[PBEsol] La2TiAlSe6 [P4/mmm]: computed bandgap = 0.0 eV
[GLLB-SC] SnPtS4 [C2/m], +3% biaxial strain in the (001) plane: computed bandgap = 1.2 eV
[HSE06] Ga4Al2P5Sb [Pm], on the lattice of Ga4Al2As5Sb: computed bandgap = 1.0 eV
[PBE] La2ScAlO6 [P4/mmm]: computed bandgap = 3.1 eV
[GLLB-SC] Ba2BiSbO6 [Fm-3m], +2.4% biaxial strain in the (001) plane, other dimensions held: computed bandgap = 3.1 eV
[PBEsol] Ta3NbC4 [Cmmm], +2% biaxial strain in the (001) plane: computed bandgap = 0.0 eV
[mBJ] Si2GeSn [P-4m2], +0.5% biaxial strain in the (110) plane: computed bandgap = 0.7 eV
[GFN1-xTB (tight binding)] SnSi3C4 [P3m1], +3% biaxial strain in the (0001) plane: computed bandgap = 2.3 eV
[vdW-DF-cx] LaInN2 [P4/mmm]: computed bandgap = 0.0 eV
[PBE] InBPSb [R3m]: computed bandgap = 0.5 eV
[PBE] NaSnS2 [R-3m]: computed bandgap = 0.0 eV
[LDA] rhombohedral tetraaluminium tricarbide: computed bandgap = 1.3 eV; vs observed: band gap = 2.3 eV (single crystal, optical absorption)
[LDA] cadmium(II) selenide [P3221]: computed bandgap = 0.3 eV; vs observed: CdSe (phase not stated): band gap = 1.83 eV (single crystal, 80 K, direct)
[GW (G0W0@PBE)] Mg2ZnO3 [P-3m1], +1.6% uniaxial strain along [0001], other dimensions held: computed bandgap = 5.0 eV
[PBE+D3] Ag2HgSiTe4 [I-42m]: computed bandgap = 0.0 eV
[PBE] RbCa2AsSe [I-4m2]: computed bandgap = 0.3 eV